First-principles data

- trigonal RhZrTe4 (P-3m1): r2SCAN+rVV10 volume 27.4 Å³/atom
- triclinic Sc3AsO6 (P-1): r2SCAN+rVV10 volume 13.4 Å³/atom
- TiGeMoO6 (Pmn21): r2SCAN+U volume 10.4 Å³/atom
- orthorhombic CoGaB (Pmma): r2SCAN volume 11.0 Å³/atom
- orthorhombic BaHfAl (Pmmm): r2SCAN volume 34.6 Å³/atom
- monoclinic Pd2HfO5 (P2/m): r2SCAN volume 11.8 Å³/atom
- monoclinic CuCF6 (P2_1): r2SCAN+rVV10 volume 11.9 Å³/atom
- orthorhombic CaMgO2 (Pmn2_1): r2SCAN volume 12.7 Å³/atom
- monoclinic Sn5C (Pc): r2SCAN volume 31.1 Å³/atom
- V9Si8O23F4 (P-1): r2SCAN+rVV10 volume 11.6 Å³/atom
- orthorhombic Sr3ZrO5 (Pnma): r2SCAN volume 16.1 Å³/atom
- IrP2 (P21/c): r2SCAN+rVV10 volume 15.2 Å³/atom
- monoclinic GaPO4 (P2_1): r2SCAN volume 13.5 Å³/atom [measured: GaPO4 (P3121): volume = 12.60 Å³/atom (173 K, diffraction)]
- CaZrO3 (R3c): r2SCAN volume 13.2 Å³/atom [measured: CaZrO3 (Pm-3m): volume = 12.99 Å³/atom (diffraction)]
- Ca2OSe (Pnma): r2SCAN volume 19.9 Å³/atom
- monoclinic NiScRhO5 (P2_1/c): r2SCAN+U volume 10.9 Å³/atom
- orthorhombic Al2Si (Pmma), no spin: r2SCAN volume 17.5 Å³/atom
- MnCo4Al3 (Pmmm): r2SCAN volume 11.5 Å³/atom
- orthorhombic Cu2PSe4F (P2_12_12): r2SCAN+rVV10 volume 21.4 Å³/atom
- InCr2Mo5O12 (R3): r2SCAN+U volume 11.5 Å³/atom
- orthorhombic Sc2Ta3Ir5 (Cmcm): r2SCAN volume 16.8 Å³/atom
- orthorhombic TaRhZn (Cmcm), no spin: r2SCAN volume 15.0 Å³/atom
- ZrMo2Be2C4 (R-3m): r2SCAN volume 9.6 Å³/atom
- tetragonal KCrF3 (I4/mcm): r2SCAN+U volume 14.7 Å³/atom [measured: volume = 14.69 Å³/atom (diffraction)]
- HfGeAs2 (P4/nmm): r2SCAN+rVV10 volume 19.5 Å³/atom
- tetragonal FeCoAl2 (P4/mmm): r2SCAN volume 11.9 Å³/atom
- Mn3Si6O16 (P1): r2SCAN+U+rVV10 volume 12.4 Å³/atom
- triclinic Bi3O4 (P1): r2SCAN+rVV10 volume 17.9 Å³/atom
- rhombohedral Ni2O3 (R-3c): r2SCAN+U+rVV10 volume 9.0 Å³/atom
- triclinic YTaF8 (P-1): r2SCAN+rVV10 volume 12.6 Å³/atom
- tetragonal La3MnPO3Te (P4/nmm): HSE06 volume 20.6 Å³/atom
- orthorhombic Cs2PbSn (Ibca): r2SCAN+rVV10 volume 45.9 Å³/atom